Simulation summary

Calculations on lanthanum ruthenium cobalt boride (LaRuCoB2) in I-4m2 with DFT-LDA yield a mean atomic volume of 13.9 Å³/atom.
Calculations on In3AlSe6 in Cm with rVV10 (remark: without LO-TO splitting) yield a maximum zone-center phonon frequency (no LO-TO splitting) of 407 cm⁻¹.
Calculations on magnesium cadmium oxide (MgCd2O3) in Cc with r2SCAN meta-GGA yield a calculated Eg^dir of 1.047 eV.
Calculations on intermetallic Ti3Ru4Pt in Pmmm with HSE06 hybrid DFT (remark: doubtful: it includes the strain energy of another functional's geometry) yield an enthalpy of formation of -0.68 eV per atom.
With PET-MAD-S 1.6 (machine-learned potential), we obtain for intermetallic Ta5Mo in P4/mmm a G_VRH of 58.34 GPa, a polycrystalline Young's modulus (Hill) of 155.1 GPa, a stiffness matrix element C11 of 222.2 GPa, a stiffness matrix element C12 of 118.3 GPa, a stiffness matrix element C13 of 117.7 GPa and a stiffness matrix element C33 of 209.3 GPa.
Calculations on intermetallic NbRuRhAl in P4mm with HISS+SOC yield a calculated band gap Eg of 0.00 eV.
Calculations on intermetallic IrRhHgGa in F-43m with optB86b-vdW yield an enthalpy of formation of 0.00 eV per atom.
With PET-OMat-S+D3(BJ) (machine-learned potential), we obtain for Ta3VO10 in P1 a bulk modulus of 125 GPa.
Calculations on intermetallic HfZrRe4 in F-43m with r2SCAN meta-GGA yield a D_calc of 16.29 g cm⁻³, a mean nearest-neighbour (NN) spacing of 2.785 Å, a unit-cell parameter a of 7.451 Å and an average of the 6 shortest interatomic distances from the Re site of 2.634 Å.
With HSE06 hybrid DFT, we obtain for PdSbAs in Pmn21 an enthalpy of formation of -0.40 eV per atom.
Calculations on Ti3SSe5 in P3m1 (at 2 GPa) with r²SCAN+D3(BJ) yield a lowest optical-branch frequency at the BZ center (negative for an imaginary mode) of 32.76 cm⁻¹.
Calculations on Pb2SeTe in Pmm2 (+1.6% uniaxial strain along [010]) with PET-MAD-S 1.6 (machine-learned potential) yield a lowest optical-branch frequency at the BZ center (negative for an imaginary mode) of -54.14 cm⁻¹.
Calculations on TiGeO4 in F-43m with PET-OMAD-S (machine-learned potential) yield a mean atomic volume of 22.6 Å³/atom.
With DFT (PBEsol), we obtain for Ru3ZnGa2 in P4/mmm an enthalpy of formation of -0.16 eV per atom.
With WC, we obtain for strontium zinc cadmium fluoride (SrZnCdF6) in P312 a bulk modulus of 69 GPa.
With DD-r²SCANH, we obtain for γ-P3N5 a calculated band gap Eg of 4.79 eV. In experiments on P3N5 (amorphous), the optical gap is 5.1 eV (film, approximate value).
Calculations on intermetallic Ti2PtAu in Cmmm with DFT (PBEsol) yield a lowest optical-branch frequency at the BZ center (negative for an imaginary mode) of 89.77 cm⁻¹, a λep of 0.484 and a 300 K electron mean free path of 4.076 nm.
Calculations on intermetallic Cu3Ti in Fm-3m with PET-OMat-S (machine-learned potential) yield a G_VRH of 37.76 GPa, a polycrystalline Young's modulus (Hill) of 103.8 GPa, a stiffness matrix element C11 of 149.2 GPa, a stiffness matrix element C12 of 131.5 GPa, a stiffness matrix element C44 of 87.99 GPa and a Poisson's ratio (Voigt–Reuss–Hill average) of 0.374.
Calculations on Pb4CdSTe4 in R3m with DFT-LDA (remark: doubtful) yield an electron band mass of 0.12 m_e.
Calculations on ZrSn2S4Se2 in Cm (+0.75% (010) biaxial strain) with rVV10 yield a mean atomic volume of 25.2 Å³/atom.
Calculations on sodium iridium selenide (NaIrSe2) in R3m with DFT (PBEsol) yield a bulk modulus of 62 GPa.
With r2SCAN meta-GGA, we obtain for titanium nickel silicide (TiNiSi2) in Pmn21 a bulk resistivity at room temperature of 44.1 μΩ·cm.
With r2SCAN meta-GGA, we obtain for vanadium tungsten niobium carbide (VWNbC3) in Imm2 a D_calc of 9.848 g cm⁻³, a mean nearest-neighbour (NN) spacing of 2.139 Å, a unit-cell parameter a of 3.066 Å, a b of 4.346 Å, a unit-cell parameter c of 9.205 Å and an average of the 6 shortest interatomic distances from the W site of 2.172 Å.
Calculations on tin zinc oxide (Sn3ZnO4) in Amm2 with mBJ yield a calculated band gap Eg of 1.50 eV.
With SCAN+rVV10, we obtain for Al3P2As in I-4m2 a mean atomic volume of 21.1 Å³/atom.
With DFT (PBEsol), we obtain for TaGaF6 in Fm-3m a directionally averaged hole effective mass (harmonic mean) of 0.905 m_e, a G_VRH of 3.69 GPa, a polycrystalline Young's modulus (Hill) of 10.38 GPa, a stiffness matrix element C11 of 38.29 GPa and a stiffness matrix element C12 of 8.90 GPa.
With DFT (PBEsol), we obtain for BaCa2Mg in Fm-3m an unscreened plasma energy averaged over polarisation directions of 2.327 eV, a directionally averaged resistivity–mean free path product of 39.45 10⁻¹⁶ Ω m², a Poisson's ratio (Voigt–Reuss–Hill average) of 0.217, an aggregate compressional wave velocity VP of 3.524 km s⁻¹, a shear sound speed (polycrystalline) of 2.118 km s⁻¹ and a θD from the mean sound velocity of 209.6 K.
Calculations on K3Ta2SbO9 in P-3m1 with DFT (PBEsol) yield a stiffness matrix element C33 of 322.7 GPa, a stiffness matrix element C44 of 147.5 GPa, a Poisson's ratio (Voigt–Reuss–Hill average) of 0.229, an aggregate compressional wave velocity VP of 7.362 km s⁻¹, a shear sound speed (polycrystalline) of 4.365 km s⁻¹ and a θD from the mean sound velocity of 618.6 K.
Calculations on CaSiF6 in Fm-3m with DFT-LDA yield a lowest optical-branch frequency at the BZ center (negative for an imaginary mode) of -46.05 cm⁻¹.
Calculations on magnesium zirconium titanium oxide (MgZrTiO5) in Cmc21 with SevenNet-0+D3(BJ) (machine-learned potential) yield a mean atomic volume of 12.6 Å³/atom.
With GW (G₀W₀@PBEsol), we obtain for beta-cristobalite SiO2 in I-42d (+3% shear strain between [110] and [001]) a calculated Eg^dir of 8.804 eV. Experimentally, unstrained SiO2 (P42/mnm) has an optical gap of 8.75 eV (single crystal, 290 K, optical absorption threshold).
Calculations on gallium aluminum nitride (Ga3AlN4) in P3m1 (+2.4% (0001) biaxial strain) with PBEsol on HSE06 bands+SOC yield an isotropically averaged electron mobility μe at 300 K of 1299 cm2/V·s, an electron mobility at 300 K averaged over directions in the strained plane of 1430 cm2/V·s, a mobility of electrons along the normal to the strained plane at T = 300 K of 1039 cm2/V·s, a direction-averaged hole drift mobility at 300 K of 100.7 cm2/V·s, a hole mobility at 300 K averaged over directions in the strained plane of 51.43 cm2/V·s and a hole mobility perpendicular to the strained plane at 300 K of 199.3 cm2/V·s. In experiments on Al0.25Ga0.75N (alloy, amorphous), the electron mobility is 63.1 cm²/(V s) (film, 4.6e+10 carriers per cm³, Hall mobility, undoped, pulsed laser deposited).